Computed values

orthorhombic cupric telluride / DFT-r2SCAN (remark: doubtful: it includes the strain energy of another functional's geometry) / formation energy per atom: -0.07 eV per atom [experimental value: formation enthalpy = -23.19 kJ/mol (powder, 298 K, high-speed emf)]
Zn3CdTe2Se2 (#42) / DFT-r2SCAN / V/N: 27.1 Å^3/atom